Simulation summary

Compound; Symmetry; measured; Functional; Spin moment of Ir [μB]
CsCl-type IrY; -; -; DFT (PBEsol); 0.00
CsCl-type IrLu; -; -; optB86b-vdW; 0.00
alpha-IrLi2O3; -; ordered moment 0.4 μB (for Ir, 5.9 K, neutron powder diffraction); r2SCAN0; 0.53
barium iridium oxide BaIrO3; Pm-3m; -; DFT (r2SCAN); 0.28
Na2IrO3; C2/m; ordered moment 0.22 μB (for Ir, at a low temperature, by neutron diffraction, on a single crystal); HSE06+D3; 0.49
CaIrO3; Cmcm; -; r2SCAN0; 0.51
IrO2; P42/mnm; -; HSEsol; 0.40